DFT results

Task: estimate the PBEsol result for InAlBP3 (space group Cm).
Answer: V/N 18.4 A^3/atom

Q: What does HSE06 give for PtSi3C3Sn (space group Pm)?
A: The V/N is 13.5 A^3/atom.

Task: estimate the r2SCAN result for YNi2In (space group R-3m).
Answer: V/N 18.0 A^3/atom

Q: What does PBEsol give for MgIn2Se2Te2 (space group C2)?
A: The V/N is 31.3 A^3/atom.

Q: What does BEEF-vdW give for LuAg2Al (space group Fm-3m)?
A: The V/N is 19.7 A^3/atom.

Q: What does HSE06 give for Sc4Ru (space group I4/m)?
A: The V/N is 21.8 A^3/atom.

Task: estimate the HISS result for Sn2Ge2Te5Se3 (space group P1) (remark: doubtful: it relaxed to a cell whose proportions differ from the given one's by over 8%).
Answer: V/N 33.8 A^3/atom

Q: What does HSE06 give for CdHgSeTe (space group R3m) (+2% biaxial strain in the (0001) plane)?
A: The V/N is 33.0 A^3/atom.

Task: estimate the LDA result for AlB4As5 (space group R3m).
Answer: V/N 15.2 A^3/atom

Q: What does r2SCAN give for Ga3AlBP5 (space group Imm2)?
A: The V/N is 18.5 A^3/atom.

Q: What does optB88-vdW give for La2PdAl6 (space group P-3m1)?
A: The V/N is 21.2 A^3/atom.

Task: estimate the BEEF-vdW result for Zn7S6Se (space group R3m).
Answer: V/N 21.0 A^3/atom

Q: What does vdW-DF-cx give for Ca2AlNbO6 (space group Fm-3m)?
A: The V/N is 11.4 A^3/atom.

Task: estimate the PET-OMAD-S (machine-learned potential) result for Mg2Cd4SeSTe4 (space group C2).
Answer: V/N 27.6 A^3/atom

Q: What does vdW-DF2 give for LaAu2Si2 (space group I4/mmm)?
A: The V/N is 22.0 A^3/atom.
Experimentally, it has a volume of 19.15 Å³/atom (diffraction).

Task: estimate the PBEsol result for Pd7Cd (space group Fm-3m) (under uniaxial strain of -1.2% in the [110] direction).
Answer: V/N 14.9 A^3/atom

Task: estimate the PET-OMat-S (machine-learned potential) result for TaW2Mo5 (space group I4/mmm).
Answer: V/N 16.1 A^3/atom

Q: What does PET-MAD-S 1.6 (machine-learned potential) give for KIrS2 (space group P-3m1)?
A: The V/N is 20.3 A^3/atom.

Task: estimate the r2SCAN result for CaSnN2O8 (space group C2/m).
Answer: V/N 11.1 A^3/atom

Q: What does rVV10 give for Ta2Se (space group P4/nmm)?
A: The V/N is 19.8 A^3/atom.
Experiment gives Ta2Se (P4/nmm) a volume of 18.67 Å³/atom (diffraction).

Task: estimate the r2SCAN result for Zn2Cd2SSe2Te (space group Amm2).
Answer: V/N 26.3 A^3/atom

Task: estimate the PBEsol result for BaCa3Zn4Ge4 (space group C2/m) (under uniaxial strain of -1.6% in the [001] direction).
Answer: V/N 22.3 A^3/atom

Task: estimate the PET-MAD-S 1.6 (machine-learned potential) result for Ag2HgSnS3Se (space group Cm).
Answer: V/N 25.5 A^3/atom

Q: What does HSE06 give for KLiZnTe2 (space group P3m1)?
A: The V/N is 29.7 A^3/atom.